Ba3GeS5 in Pnma by DFT-r2SCAN -> unit cell dimension a 12.113 Å, unit cell dimension b 9.599 Å [measured: a = 12.053, b = 9.55, c = 8.598 Å (296 K, diffraction, on the paper's own axes)]
marshite (CuI) by rVV10 (remark: without LO-TO splitting) -> top zone-centre optical mode 124 cm-1 [measured: highest zone-centre phonon 133 cm⁻¹ (single crystal, 80 K, Raman)]
rock-salt KBr in Fm-3m by revPBE+D3 -> unit cell dimension a 6.614 Å [measured: a = 6.59 Å (298 K)]
calcite CaCO3 by r2SCAN0 -> mean atomic volume 12.1 Å³/atom [measured: volume 12.14 Å³/atom (diffraction)]
AlB2-type TbB2 by DFT-PBEsol -> mean atomic volume 12.0 Å³/atom [measured: volume 12.20 Å³/atom (diffraction)]
EuBiW2O9 in Pnma, based on the r2SCAN crystal structure by B3LYP -> calculated minimum direct energy gap 2.89 eV
Pb3BiV3O12 in Cc by BEEF-vdW -> heat of formation -1.99 eV atom⁻¹
marokite (CaMn2O4) by LAK (remark: in its own antiferromagnetic order) -> net magnetic moment μ 0.00 μB per atom
beta-PbO2 in P42/mnm by DFT-HSE06 -> unit cell dimension a 4.977 Å, c 3.359 Å [measured: a = 4.95, c = 3.38 Å (rutile)]
BiCuOSe in P4/nmm by r2SCANh -> mean atomic volume 17.2 Å³/atom
Ba2BiInSe5 in Cmc21 by r2SCAN0 -> mean atomic volume 30.8 Å³/atom [measured: volume 30.29 Å³/atom (293 K, diffraction)]
BiCdO2Cl in P21/m by DFT (LDA) -> unit cell dimension a 5.930 Å, unit cell dimension b 4.103 Å, c 7.460 Å, β angle 100.64 deg [measured: a = 7.588, b = 4.14, c = 6.059 Å (293 K, powder X-ray diffraction, on the paper's own axes)]
pyrite FeS2 in Pa-3 by B3LYP -> net magnetic moment μ 0.00 μB per atom
CaIrO3 in Cmcm by B3LYP -> calculated Eg 1.57 eV [measured: band gap 0.34 eV (post-perovskite, resistivity)]
tetragonal U3Si by optB88-vdW -> net magnetic moment μ 0.00 μB per atom
CsDyZnTe3 in Cmcm by vdW-DF3-opt2 (remark: 4f levels left out) -> calculated minimum direct energy gap 1.26 eV [measured: band gap 2.12 eV (orthorhombic, approximate)]
chalcopyrite ZnGeAs2 in I-42d, based on the r2SCAN crystal structure by HISS -> calculated minimum direct energy gap 1.39 eV [measured: band gap 1.15 eV]
Cr2GaC in P63/mmc by PBE0 -> heat of formation 0.03 eV atom⁻¹
alpha-As2Te3 in C2/m by MS2 -> C33 43.1 GPa, C44 41.4 GPa, C66 14.3 GPa
farringtonite Mg3(PO4)2 by DFT-r2SCAN -> energy required to separate the solid into free neutral atoms 5.51 eV atom⁻¹
beta-Nb3Br8 by revPBE+D3 -> net magnetic moment μ 0.00 μB per atom
double perovskite Ca2AlNbO6 by BLYP -> εs 29.4 [measured: static permittivity 27 (ceramic, at 7.02 GHz)]
V2GeC in P63/mmc by MS2 (remark: without LO-TO splitting) -> top zone-centre optical mode 679 cm-1
hexagonal WC in P-6m2 by MS2 -> heat of formation -0.10 eV atom⁻¹ [measured: formation enthalpy -38 kJ/mol (298 K)]